First-principles data

Li2CrO3 (C2/c)
functional: r2SCAN+U
volume: 10 Å³/atom

AgAlP$_{2}$Se$_{6}$ (C2, no. 5)
functional: HSEsol
theoretical band gap: 2.1 eV
measured: AgAlP2Se6 (monoclinic): band gap 2.42 eV

LaMn$_{2}$Ni$_{3}$ intermetallic (Amm2, no. 38)
functional: r2SCAN meta-GGA
volume: 16 Å³/atom

RuCrSr2O6 (R-3), transition: Curie
functional: r2SCAN linear response, Monte Carlo
Curie temperature by linear response: 568 K

BaCr$_{2}$Te$_{2}$ (barium chromium telluride) (I4/mmm, no. 139)
functional: r2SCAN+rVV10
density: 6.00 g/cm³
energy above competing phases: 183 meV/atom
cohesive energy: 3.77 eV/atom

NdRu2SiC (Cmcm)
functional: DFT (PBE)
density: 8.15 g/cm³
energy above competing phases: -72 meV/atom
states at Fermi level: 0.52 per eV per atom

BiTaS$_{2}$ (bismuth tantalum sulfide) (P-3m1, no. 164)
functional: r2SCAN+rVV10
magnetic moment: 0.0 μB/atom

Ho$_{6}$Lu$_{2}$N$_{7}$ (holmium lutetium nitride) (Fm-3m, no. 225)
functional: r2SCAN meta-GGA
volume: 15 Å³/atom

SrAu$_{2}$O$_{2}$ (strontium gold oxide) (I4$_{1}$/amd, no. 141)
functional: r2SCAN meta-GGA
volume: 18 Å³/atom

La$_{2}$Hf$_{2}$Ta$_{2}$N$_{5}$ (lanthanum hafnium tantalum nitride) (R-3m, no. 166)
functional: r2SCAN meta-GGA
formation energy: -1.5 eV/atom

zinc tetrafluoroborate (P-3, no. 147)
functional: r2SCAN+rVV10
volume: 11 Å³/atom

lithium hydride (F-43m, no. 216)
functional: DFT (PBE)
volume: 10 Å³/atom
measured: LiH (Fm-3m): volume 8.45 Å³/atom (diffraction)

MnV$_{2}$F$_{6}$ (manganese vanadium fluoride) (P4$_{2}$/mnm, no. 136)
functional: r2SCAN+U
formation energy: -3.0 eV/atom

TiSeS$_{2}$ (P2$_{1}$/m, no. 11)
functional: HSE06 hybrid DFT
volume: 21 Å³/atom

orthorhombic perovskite ScVO$_{3}$
functional: DFT (PBE)
density: 4.62 g/cm³
energy above competing phases: 68 meV/atom
cohesive energy: 6.62 eV/atom
states at Fermi level: 0.46 per eV per atom

YPdB$_{4}$ (yttrium palladium boride) (Cmmm, no. 65)
functional: DFT (PBE)
volume: 11 Å³/atom

sodium orthoniobate (Pmn2$_{1}$, no. 31)
functional: HSE06 hybrid DFT
theoretical least direct gap: 5.77 eV

ScNbPd$_{2}$Sn$_{2}$ intermetallic (I-42d, no. 122)
functional: r2SCAN meta-GGA
density: 7.90 g/cm³
energy above competing phases: -13 meV/atom
cohesive energy: 4.87 eV/atom

ordered H$_{3}$O$_{5}$K$_{0.75}$Li$_{0.25}$S (Pc, no. 7)
functional: r2SCAN+rVV10
density: 2.15 g/cm³
cohesive energy: 4.02 eV/atom

HfCuSn (P63mc)
functional: DFT (PBE)
density: 10.66 g/cm³
energy above competing phases: -16 meV/atom
cohesive energy: 4.63 eV/atom
states at Fermi level: 0.36 per eV per atom

trivanadium pentoxide (P2$_{1}$/c, no. 14)
functional: r2SCAN+U
formation energy: -2.5 eV/atom
measured: V3O5 (P2/c): formation enthalpy -1933 kJ/mol (298 K)

MgMnS$_{2}$ (magnesium manganese sulfide) (C2/c, no. 15)
functional: r2SCAN meta-GGA
largest altermagnetic splitting: 0.53 eV
mean altermagnetic splitting: 0.061 eV
lead of the best altermagnetic order over the best other: 14.6 meV per magnetic atom

Li$_{2}$SrRh$_{3}$ intermetallic (P6/mmm, no. 191)
functional: r2SCAN meta-GGA
formation energy: -0.2 eV/atom

Na3Fe2N4 (Pnma), double counting: following, kelvin: 600
functional: PBEsol+DMFT at 600 K, paramagnetic
paramagnet's gap by DMFT: 0.0 eV
mass enhancement by DMFT: 1.4
electronic heat capacity coefficient γ by DMFT, per formula unit: 20.5 mJ/(mol K²)
paramagnet's largest lasting local moment along one axis by DMFT: 0.5 μB
largest instantaneous local moment along one axis by DMFT: 1.82 μB

FeNi$_{3}$Be$_{4}$ intermetallic (Im-3m, no. 229)
functional: r2SCAN meta-GGA
volume: 9 Å³/atom

bismuth orthoborate (R3, no. 146)
functional: HSE06 hybrid DFT
theoretical least direct gap: 5.00 eV

CaTiFe$_{4}$P$_{4}$ (calcium titanium iron phosphide) (P4/mmm, no. 123)
functional: r2SCAN+rVV10
largest atomic moment: 0.34 μB
magnetisation: 0.00 T
size of the spin polarisation at Fermi level: 0.0 %
lead of parallel spins over the best other order: 0.0 meV per magnetic atom

Fr$_{4}$SnPo$_{2}$Se (Cm, no. 8)
functional: the RPA on the volume (on PBEsol's orbitals)
volume by the RPA: 53.37 Å³ per atom

CoZrCl$_{5}$F (P1, no. 1)
functional: r2SCAN+U
density: 2.81 g/cm³
energy above competing phases: 50 meV/atom

Na$_{3}$BP$_{2}$ (C2/c, no. 15)
functional: DD-RSH-CAM
theoretical excess of the least direct gap over the band gap by DD-RSH-CAM: 0.47 eV

strontium carbonate (R32, no. 155)
functional: DD-r2SCANH with spin-orbit coupling
theoretical band gap: 8.8 eV

MnKO2 (P21/m)
functional: r2SCAN+U+rVV10
largest atomic moment: 3.32 μB
magnetisation: 0.00 T
lead of parallel spins over the best other order: -47 meV per magnetic atom